| Formula | Space group | Case | Theory | Remark | Volume [Å3/atom] | measured |
|---|---|---|---|---|---|---|
| cubic strontium fluoride | - | at 20 GPa | DFT (PBE) | - | 14 | SrF2 (Fm-3m) at ambient pressure: volume 16.26 Å³/atom (diffraction) |
| cubic cerium dioxide | - | -2% biaxial strain in the (001) plane | SevenNet-0 (machine-learned potential) | - | 13 | unstrained CeO2 (Fm-3m): volume 13.19 Å³/atom (295 K, diffraction) |
| hcp rhenium | #194 | +2.4% biaxial strain in the (0001) plane | r2SCAN meta-GGA | - | 15 | unstrained Re (P63/mmc): volume 14.71 Å³/atom (diffraction) |
| rock-salt calcium selenide | - | +1.5% uniaxial strain along [001] | DFT (PBE) | - | 27 | - |
| fluorite calcium fluoride | - | +1% uniaxial strain along [001] | DFT (PBEsol) | - | 13 | unstrained CaF2 (Fm-3m): volume 13.50 Å³/atom (100 K, diffraction) |
| ZnO (zinc(II) oxide) | #216 | -1% biaxial strain in the (111) plane | Tersoff (force field) | - | 12 | unstrained ZnO (P63mc): volume 11.90 Å³/atom (298 K, diffraction) |
| SrAlGeH | P3m1 | +2% biaxial strain in the (0001) plane | SevenNet-0 (machine-learned potential) | - | 20 | - |
| WMoCSi | #156 | - | DFT (PBEsol) | - | 12 | - |
| α-hafnium | - | +1% biaxial strain in the (0001) plane | PET-OMat-S (machine-learned potential) | - | 23 | unstrained Hf (P63/mmc): volume 22.35 Å³/atom (diffraction) |
| LaVBN | #129 | - | r2SCAN meta-GGA | doubtful | 14 | - |
| CdBeSSe | P3m1 | - | PET-OMat-S (machine-learned potential) | - | 22 | - |
| ε-zirconium dihydride | #139 | -1.2% uniaxial strain along [100] | DFT (PBEsol) | - | 9 | unstrained ZrH2 (I4/mmm): volume 9.09 Å³/atom (diffraction) |
| antifluorite sodium selenide | - | - | r2SCAN meta-GGA | - | 26 | volume 26.31 Å³/atom (diffraction) |
| Ga3P2N | #156 | - | PET-OMAD-S (machine-learned potential) | - | 17 | - |
| TiZr3N4 | P4/mmm | - | DFT (PBE) | - | 12 | - |
| TiMoC | #119 | - | PW91 | - | 13 | - |
| B1 zirconium monocarbide | - | - | MACE-MPA-0 (machine-learned potential) | - | 13 | volume 12.98 Å³/atom (298 K, diffraction) |
| rock-salt ZrN | Fm-3m | - | MACE-MPA-0 (machine-learned potential) | - | 12 | volume 11.99 Å³/atom (diffraction) |
| CsCl-type ScRh | - | - | DFT (PBEsol) | - | 16 | volume 16.45 Å³/atom (diffraction) |
| AlBNP | #156 | - | PET-OMat-S (machine-learned potential) | - | 12 | - |
| Nb2W2C3 | #139 | - | SevenNet-0 (machine-learned potential) | - | 12 | - |
| Ag2InAu | #123 | - | r2SCAN meta-GGA | - | 18 | - |
| LaZn | #221 | - | DFT (PBEsol) | - | 25 | volume 26.37 Å³/atom (diffraction) |
| LuNbO4 | I41/amd | - | DFT (PBEsol) | - | 14 | - |
| MgZnO2 | #187 | +1% biaxial strain in the (0001) plane | DFT-LDA | - | 11 | - |
| zinc-blende beryllium telluride | - | - | DFT (PBE) | - | 23 | - |
| GaAlP2 | #160 | - | r2SCAN meta-GGA | - | 20 | - |
| chalcopyrite lithium gallium telluride | #122 | - | PET-OMAD-S (machine-learned potential) | - | 29 | - |
| rutile osmium dioxide | - | at 15 GPa | PET-OMAD-S (machine-learned potential) | - | 10 | OsO2 (P42/mnm) at ambient pressure: volume 10.75 Å³/atom (diffraction) |
| Li8I7Cl | Fm-3m | - | DFT (PBEsol) | - | 25 | - |
| NaNSe3 | #167 | - | DFT (PBEsol) | - | 26 | - |
| AlB2-type zirconium diboride | - | - | PET-OMat-S (machine-learned potential) | - | 10 | volume 10.18 Å³/atom (diffraction) |